Calculated properties

crystal  symmetry  system  functional  result  experiment
MnFeNi6  P4/mmm  -  PBEsol  magnetic moment 1.22 Bohr magnetons per atom  -
Fe<sub>2</sub>PtNi  R3m  -  EAM (force field)  isotropic shear modulus μ (Hill approximation) 43.85 GPa; aggregate Young's modulus Y (VRH) 120.0 GPa; second-order elastic constant C<sub>11</sub> 246.2 GPa; second-order elastic constant C<sub>12</sub> 126.0 GPa; second-order elastic constant C<sub>13</sub> 91.43 GPa; second-order elastic constant C<sub>33</sub> 254.4 GPa  -
zinc blende mercury selenide  -  -  MACE-MPA-0 (machine-learned potential)  isotropic shear modulus μ (Hill approximation) 13.29 GPa; aggregate Young's modulus Y (VRH) 35.90 GPa; second-order elastic constant C<sub>11</sub> 48.88 GPa; second-order elastic constant C<sub>12</sub> 35.49 GPa; second-order elastic constant C<sub>44</sub> 20.99 GPa; VRH Poisson's ratio 0.350  shear modulus = 14.8 GPa (isotropic average of measured elastic constants), C11 = 69 GPa (0 K, 10 MHz ultrasonic pulse-echo), C12 = 43.1 GPa (single crystal, 298 K), C44 = 22.7 GPa (ultrasonic wave velocities), Poisson's ratio = 0.361 (isotropic average of measured elastic constants)
wurtzite gallium nitride  P6<sub>3</sub>mc  (0001) biaxial strain, ε = +1%  PBEsol  atomic volume 12.0 Å³/atom  unstrained GaN (P63mc): volume = 11.52 Å³/atom (diffraction)